DFT results

formula, symmetry, case, experimental value, functional, remark, result
Mo3WS8, Imm2, -, -, PET-OMAD-S+D3(BJ) (machine-learned potential), -, formation energy per atom -1.08 eV/atom
Ti₂Sn, P6₃/mmc, (0001) plane strained biaxially by -0.5%, "unstrained Ti2Sn (Ni2In type, P63/mmc): a = 4.653, c = 5.7 Å", DFT-PBEsol, -, a 4.668 Å; c lattice constant 5.576 Å; crystallographic density D_x 6.769 g/cm^3; average nearest-neighbor distance ⟨d_NN⟩ 2.726 Å; shortest Ti–X distance (X in the first shell) 2.695 Å; maximum first-shell bond length around titanium 3.034 Å
RuNi₃GeSi₃, Pm, -, -, DFT-PBE, -, crystallographic density D_x 6.952 g/cm^3; average nearest-neighbor distance ⟨d_NN⟩ 2.340 Å; a 5.509 Å; cell length b 3.102 Å; c lattice constant 6.066 Å; lattice parameter β (conventional cell) 90.09 °
Lu₄Co₃Al₁₆, P4/mmm, -, -, DFT-PBE, -, formation energy per atom -0.46 eV/atom
Pd₂Ni₂GeSi₃, Pm, (001) plane strained biaxially by +1.5%, -, MACE-MPA-0 (machine-learned potential), -, strain energy E_s 3.548 meV per atom; direction-averaged in-plane stress σ_ip (positive for tension) 2.661 GPa
FeNiB₂, Pmn2₁, (001) plane strained biaxially by -2%, -, DFT (LDA), -, maximum first-shell bond length around boron 2.128 Å; perpendicular strain ε_⊥ along the (001) normal 1.787 %
KLaTi₂O₆, Pmm2, in the unit cell of KLaHf₂O₆, -, DFT-PBEsol, -, average nearest-neighbor distance ⟨d_NN⟩ 2.072 Å; average distance from the Ti site to its 6 nearest neighbors 2.062 Å
ordered Ta₀.₅Nb₀.₅Te₂, P-6m2, (0001) plane strained biaxially by +1%, -, rev-vdW-DF2, -, perpendicular strain ε_⊥ along the (0001) normal -0.463 %
PtCoGeSi, Pmc2₁, -, -, SevenNet-0 (machine-learned potential), without LO-TO splitting, top zone-centre optical mode 359 cm-1
Fe₅Co₂Ni₃, P2/m, [010] axis strained uniaxially by +2%, -, DFT-PBEsol, -, theoretical band-gap energy 0.00 eV
PdS2, Pbca, -, "a = 5.46, b = 5.541, c = 7.531 Å (powder, on the paper's own axes), density 4.71 g/cm³ (orthorhombic)", PBE+D3(BJ), -, a 5.510 Å; cell length b 5.576 Å; c lattice constant 7.119 Å; crystallographic density D_x 5.178 g/cm^3; average nearest-neighbor distance ⟨d_NN⟩ 2.164 Å; shortest Pd–X distance (X in the first shell) 2.335 Å
face-centered cubic Pt, -, -, "shear modulus 61 GPa (fcc), Young's modulus 168 GPa (isotropic), C11 358 GPa (fcc), C12 250.7 GPa (fcc, 298 K)", DFT-PBEsol, -, DOS near E_F (about ±0.2 eV) 1.766 states/eV per atom; mean Fermi velocity ⟨v_F⟩ 4.373 10⁵ m/s; G_Hill 65.92 GPa; E_VRH 183.9 GPa; elastic stiffness c11 360.5 GPa; elastic stiffness c12 255.7 GPa
FePtNi₂, Pmma, "uniaxial ε_[100] = +2.4%, ε_⊥ = 0", -, RPBE, -, theoretical band-gap energy 0.00 eV
In₄Al₂Sb₂PN₃, Pm, -, -, DFT (LDA), doubtful: it includes the strain energy of another functional's geometry, formation energy per atom -0.31 eV/atom
La₂SSe₂, P-6m2, (10-10) plane strained biaxially by +1.2%, -, DFT-PBE, -, lowest Γ-point phonon frequency excluding acoustic modes (imaginary reported as negative) -57.25 cm-1
MgRuP₂, R3m, -, -, PET-OMat-S (machine-learned potential), without LO-TO splitting, top zone-centre optical mode 402 cm-1